First-principles data

Within rVV10, C18H12N2Se2 (P-1) is found to have a V/N of 11 A^3/atom.
Within HSE06, Al2 Ru1 (I4/mmm) (uniaxial strain ∥ [001]: +1%) is found to have a V/N of 14 A^3/atom.
C26H16 (P-1) (external pressure of 1 GPa) was studied in rVV10 (remark: doubtful: the cell isn't fully relaxed), where its V/N equals 8 A^3/atom. Experiment gives C26H16 (P-1) at ambient pressure a volume of 9.36 Å³/atom (123 K, diffraction).
Hf1 Mo1 N6 Zr4 (Pm) was studied in r²SCAN+rVV10, where its V/N equals 12 A^3/atom.
Al1 Bi1 Ga2 N4 (I-4) was studied in PBEsol, where its V/N equals 13 A^3/atom.
V4GaB (P4/mcc) was studied in PBEsol, where its V/N equals 12 A^3/atom.
Within PET-OMat-S (machine-learned potential), Ge1 O8 Ti2 Zr1 (Cm) (external pressure of 5 GPa) is found to have a V/N of 12 A^3/atom.
Within r2SCAN, Si6 V2 W1 (C222) (uniaxial strain ∥ [001]: +2%) is found to have a V/N of 13 A^3/atom.
A15 Cr3Pt (Pm-3n) was studied in PBEsol, where its V/N equals 12 A^3/atom. When Cr3Pt (Pm-3n) is measured, the volume is 13.03 Å³/atom (diffraction).
Within rev-vdW-DF2, F2 O6 Sb2 Ti1 (P-3m1) is found to have a V/N of 14 A^3/atom.
Within r²SCAN+D3(BJ), Se1 Te5 Ti3 (P3m1) is found to have a V/N of 26 A^3/atom.
Co6 Ta1 Ti5 (Cmmm) (external pressure of 5 GPa) was studied in EAM (force field), where its V/N equals 14 A^3/atom.
Within SevenNet-l3i5 (machine-learned potential), Mg3 Nb2 Se8 (C2/m) is found to have a V/N of 26 A^3/atom.
Al3 Hf2 Zr2 (P6/mmm) (biaxially strained by +1% in the (0001) plane) was studied in MACE-MPA-0 (machine-learned potential), where its V/N equals 20 A^3/atom.
Within PET-OMat-S+D3(BJ) (machine-learned potential), Pt2 S3 Se3 Sn1 (P3m1) (biaxially strained by -1.6% in the (0001) plane) (remark: doubtful: it relaxed to a cell whose proportions differ from the given one's by over 8%) is found to have a V/N of 20 A^3/atom.
Hf1 S2 Se2 Zr1 (P2/m) was studied in vdW-DF2, where its V/N equals 26 A^3/atom.
Co2Si (Fm-3m) was studied in r²SCAN-L, where its V/N equals 12 A^3/atom. Experiment gives Co2Si (Pnma) a volume of 10.89 Å³/atom (diffraction).
Al7 Co1 Mo1 Ta2 (Cm) was studied in HISS, where its V/N equals 15 A^3/atom.
Within rev-vdW-DF2, Cu1 P2 Sc1 Se6 (P-31c) is found to have a V/N of 23 A^3/atom.
Within r2SCAN, Hf5 Mg5 Mn1 Zr1 (Imm2) is found to have a V/N of 20 A^3/atom.
Within HSE06, Hg2 Mg1 Te4 Zn1 (I-42m) (biaxially strained by +2% in the (001) plane) is found to have a V/N of 34 A^3/atom.
MgLaIrGe2 (I-4m2) (+2.4% uniaxial strain along [001]) was studied in PBEsol, where its V/N equals 19 A^3/atom.
Within PBEsol, Cu2 Se4 Si1 (I-42m) (biaxially strained by +1.6% in the (110) plane) is found to have a V/N of 21 A^3/atom.
Within SevenNet-0 (machine-learned potential), Fe8 Mn1 Pd3 (Pmmm) is found to have a V/N of 13 A^3/atom.